First-principles data

| formula | space group | experimental value | theory | volume [Å³/atom] |
|---|---|---|---|---|
| Sc2GaAlO6 | R3 | - | GGA-PBE | 10.6 |
| T′-La<sub>2</sub>CuO<sub>4</sub> | I4/mmm, #139 | La2CuO4 (Cmce): volume = 13.63 Å³/atom (diffraction) | GGA-PBEsol | 14.0 |
| Sn<sub>2</sub>SiGeO<sub>8</sub> | Immm, #71 | - | rigid-ion Morse (force field) | 10.4 |
| InAlSbP | Cm | - | PET-OMat-S+D3(BJ) (machine-learned potential) | 26.9 |